MgZn3S4 (P3m1, trigonal) | HSE06 | calculated largest eigenvalue gap in the neighborhood of the Fermi level 3.471 eV | calculated HOMO-LUMO gap 3.471 eV; vs measured: Zn0.75Mg0.25S (alloy, P63mc): band gap = 3.95 eV (film, 300 K, optical transmission)